1. Cu2Ir (space group #63): DFT (LDA) N(E) within ~0.2 eV of E_F 0.861 states/eV per atom
2. CdB2 (space group #191): DFT-r2SCAN calculated electronic band gap 0.00 eV
3. SnGe2Si6C (space group #8): DFT-r2SCAN CBM effective mass 0.28 m_0
4. Mg2Sb2S4BrCl (space group #8): DFT-HSE06 calculated electronic band gap 2.63 eV
5. Hf3S4Se2 (space group #156): rVV10 CBM effective mass 0.63 m_0
6. GeS2 (space group I-42d), +3% biaxial strain in the (001) plane, other dimensions held: DFT (LDA) (remark: doubtful: it relaxed to a cell whose proportions differ from the given one's by over 8%) E_strain 5.853 meV atom⁻¹, mean in-plane stress σ_∥ (positive = tensile) 1.336 GPa
7. LaRu2Ga2 (space group #139): DFT-r2SCAN ρλ along the c-axis 11.68 10⁻¹⁶ Ω m²
8. CaHfO3 (space group #63): MACE-MPA-0 (machine-learned potential) average volume per atom 12.7 A^3/atom
9. ordered Hg0.75Zn0.25Te (space group #38), under 4 GPa pressure: DFT-r2SCAN longest Hg bond length in the first coordination shell 2.772 Å, ΔV/V_0 -7.714 %
10. CdHg4S5 (space group I-4): DFT-PBEsol heat of formation -0.29 eV atom⁻¹
11. ordered Hg0.5Zn0.5Te (space group #122), under 4.5 GPa pressure: DFT-PBEsol softest optical mode frequency at q = 0 (negative if unstable) 15.44 cm⁻¹
12. TaAl (space group #187): MACE-MPA-0 (machine-learned potential) heat of formation -0.16 eV atom⁻¹ [experiment: TaAl (phase not stated): formation enthalpy = -19.2 kcal/mol (298 K)]
13. ScPOTeSe2 (space group P1): DFT-HSE06 bulk modulus K 24 GPa
14. Ga3TeSe2 (space group #8), biaxially strained by -1% in the (001) plane: DFT (LDA) calculated lowest direct bandgap 0.556 eV
15. TaCoGe (space group #129), uniaxial strain ε = +0.75% along [001]: r²SCAN+SOC average volume per atom 14.0 A^3/atom
16. CaAlGaSe4 (space group Ama2): DD-RSH-CAM calculated electronic band gap 3.88 eV
17. diamond (C), uniaxial strain ε = -0.5% along [110]: DFT-r2SCAN average volume per atom 5.6 A^3/atom [experiment: unstrained C (Fd-3m): volume = 5.67 Å³/atom (293 K, diffraction)]
18. wurtzite MgSe (space group P63mc), -1% biaxial strain in the (0001) plane: DFT-PBEsol average volume per atom 25.9 A^3/atom
19. ordered AgTe0.5S0.5 (space group #36): OFR2 average volume per atom 24.0 A^3/atom
20. Cu3Ir (space group #139): DFT-r2SCAN N(E) within ~0.2 eV of E_F 0.727 states/eV per atom, mean carrier speed at the Fermi energy 2.474 10⁵ m/s, direction-averaged Drude plasma frequency 3.237 eV, in-plane Drude plasma frequency 3.570 eV, ω_p ∥ c 2.437 eV, directionally averaged resistivity–mean free path product 14.30 10⁻¹⁶ Ω m²
21. InAl2P2N (space group I-4m2): PET-OMat-S (machine-learned potential) (remark: without LO-TO splitting) highest-frequency Γ mode without LO–TO splitting 471 cm⁻¹
22. InSn (space group #59): optB86b-vdW N(E) within ~0.2 eV of E_F 0.476 states/eV per atom
23. MoIr (space group #38): DFT-r2SCAN average volume per atom 14.8 A^3/atom [experiment: MoIr (Pmma): volume = 14.64 Å³/atom (diffraction)]
24. CsKLi2O2 (space group Cm): MACE-MPA-0 (machine-learned potential) bulk modulus K 27 GPa
25. Mg2Ru2O8ClF (space group #8): DFT-r2SCAN calculated electronic band gap 0.00 eV
26. CsNa2LaI6 (space group #146): DFT-r2SCAN average volume per atom 45.7 A^3/atom
27. Co4AlInGaGe (space group #25): DFT-r2SCAN mean separation ⟨d⟩ between gallium and its 14 closest neighbors 2.657 Å
28. BaSrCa3O5 (space group Cm): DFT-PBEsol (remark: doubtful) directionally averaged hole effective mass (harmonic mean) 0.878 m_0
29. In2MnSnS4 (space group I-42m): r²SCANh average volume per atom 25.0 A^3/atom
30. NaLiSrSiO4 (space group #82), biaxially strained by -3% in the (001) plane: DFT (LDA) calculated lowest direct bandgap 4.917 eV
31. Ti2SiN (space group R-3m): DFT (LDA) N(E) within ~0.2 eV of E_F 0.625 states/eV per atom, mean carrier speed at the Fermi energy 4.247 10⁵ m/s
32. Ba4MgCdBi4 (space group #8): DFT-PBEsol shear sound speed (polycrystalline) 1.540 km/s, Debye temperature (elastic) 150.9 K